Computed values

Formula & Symmetry & System & Theory & Remark & Result & experimental value \\
\hline
Pt3S5Se & R3 & - & HSE06 hybrid DFT & - & calculated smallest direct gap 1.518 eV & - \\
C$_{4}$F$_{6}$ & R$\bar{3}$m & at 3 GPa & r2SCANh & - & calculated smallest direct gap 7.274 eV & - \\
CsAlAsH & P3m1 & - & DD-r2SCANH & - & calculated smallest direct gap 3.229 eV & - \\
ZnTaVO6 & Cm & - & HSE06 hybrid DFT & - & calculated smallest direct gap 3.969 eV & - \\
C15H30InN3O3S3 & P-1 & - & HSE06+D3 & doubtful: the cell isn't fully relaxed & calculated smallest direct gap 5.002 eV; hole effective mass m$_{h}$* harmonically averaged over directions 4.780 mₑ & - \\
LiSr2AuO4 & P4/mmm & - & HSEsol & - & calculated smallest direct gap 2.968 eV & - \\
Nb$_{2}$Rh$_{2}$AlSb & I$\bar{4}$2d & on the lattice of Nb2Rh2InSb & HSE06 hybrid DFT & - & calculated smallest direct gap 0.795 eV; Voigt–Reuss–Hill shear modulus 72.15 GPa; Hill-averaged Young's modulus 185.9 GPa; elastic stiffness coefficient c$_{11}$ 232.7 GPa; elastic stiffness coefficient c$_{12}$ 105.7 GPa; elastic stiffness coefficient c$_{13}$ 103.1 GPa & - \\
C$_{3}$H$_{5}$AuClN & P2$_{1}$/m & at 8 GPa & DFT (PBEsol) & - & calculated smallest direct gap 2.907 eV & - \\
CaAgBi & P6$_{3}$mc & at 6 GPa & HSE06 hybrid DFT & - & calculated smallest direct gap 0.401 eV & - \\
lithium niobite (LiNbO$_{2}$) & - & -1.5% uniaxial strain along [1-100] & DFT (PBEsol) & - & calculated smallest direct gap 1.567 eV & - \\
NaBeAs & P6$_{3}$/mmc & +2% biaxial strain in the (10-10) plane, other dimensions held & HSE12s & - & calculated smallest direct gap 1.985 eV & - \\
ramsdellite-type titania & - & +3% uniaxial strain along [010] & HSE06 hybrid DFT & - & calculated smallest direct gap 4.151 eV; hole effective mass m$_{h}$* harmonically averaged over directions 1.509 mₑ; strain energy E$_{s}$ 10.79 meV/atom; uniaxial stress (tension positive) 9.933 GPa & unstrained TiO2 (anatase, I41/amd): smallest direct gap 3.98 eV (experiment quoted from earlier work), hole mass 0.8 m_e (298 K) \\
rock-salt potassium hydride & - & - & HSE06 hybrid DFT & - & calculated smallest direct gap 4.482 eV & - \\
BaMnCO$_{3}$F$_{2}$ & P6$_{3}$/m & spins alternating (0001) planes & HSE06 hybrid DFT & - & calculated smallest direct gap 5.666 eV; maximum local spin moment 4.600 μ_B & - \\
alpha-beryllia & - & - & DFT (PBEsol) & - & calculated smallest direct gap 7.469 eV & band gap 10.6 eV \\
Sb2Te3 & P-3m1 & +3% uniaxial strain along [1-100] & HSE06+D3 & - & calculated smallest direct gap 0.481 eV; strain energy E$_{s}$ 5.148 meV/atom; uniaxial stress (tension positive) 1.676 GPa & - \\
ZrO2 & Pca21 & +3% biaxial strain in the (010) plane & revTPSS & - & calculated smallest direct gap 4.177 eV & unstrained ZrO2 (monoclinic, P21/c): smallest direct gap 5.3 eV (electron energy loss spectroscopy) \\
BaSrAl$_{4}$O$_{4}$Se$_{4}$ & C222 & - & r2SCANh & - & calculated smallest direct gap 3.886 eV & - \\
In2Al2NP3 & Pmm2 & - & HSE06 hybrid DFT & - & calculated smallest direct gap 0.963 eV & - \\
InAl$_{3}$PAs$_{3}$ & Pmm2 & - & r2SCAN meta-GGA & - & calculated smallest direct gap 1.670 eV & - \\
C$_{6}$H$_{2}$B$_{2}$Cl$_{2}$O$_{4}$ & P$\bar{1}$ & at 2 GPa & DD-RSH-CAM & - & calculated smallest direct gap 6.059 eV & - \\
Sr4BaO5 & I4/m & - & HSE06 hybrid DFT & - & calculated smallest direct gap 3.986 eV & - \\
wurtzite-derived Mg$_{2}$PN$_{3}$ & - & +1.5% uniaxial strain along [001], other dimensions held & N12 & - & calculated smallest direct gap 4.607 eV & - \\
C10H4F2O2S & Pnma & at 6 GPa & DFT-LDA & - & calculated smallest direct gap 3.111 eV & - \\